Computed values

SiN₂ (Pa3̄, No. 205) / r2SCAN / shear modulus μ: 369 GPa / Young's modulus: 820 GPa
La₂CoHfO₆ (P2₁/c, No. 14) / r²SCAN+U / frequency of the softest optical mode at the Brillouin-zone center: 76 cm^-1
Be8PbGe7P16 (P-4), (102) surface / r2SCAN (remark: may be polar) / γ_surf: 1.10 J/m2
gamma-Na₂MoO₄ / r2SCAN / bulk modulus B0: 38 GPa
LiBa₂Ag₁₆(101̄1) surface (R3m, No. 160) / r2SCAN / γ_surf: 0.76 J/m2
CsGaSb₂ (P4₂/mnm, No. 136) / r²SCAN+rVV10 / net magnetization: 0.00 μB per atom
SrHfSiO₅ (C2/c, No. 15) / HSE06 / E_form: -3.31 eV/atom
InGaS₂ (R3m, No. 160) / r²SCAN+rVV10 / net magnetization: 0.00 μB per atom
ReRh (Pmma, No. 51) / r2SCAN / E_form: -0.20 eV/atom
Y₂Co₃Al₉(110) surface (Cmcm, No. 63), spin polarization neglected / r2SCAN / γ_surf: 1.68 J/m2
LaAs2 (P21/c) / r²SCAN+rVV10 / mean atomic volume: 25.1 A^3/atom; vs measured: LaAs2 (Cc): volume = 24.90 Å³/atom (295 K, diffraction)
BaIn₂O₄ (Fd3̄m, No. 227) / r2SCAN / crystallographic density Dx: 6.36 g/cm^3 / E_hull (compound itself excluded from the hull): 65 meV atom⁻¹ / cohesive energy: 4.71 eV/atom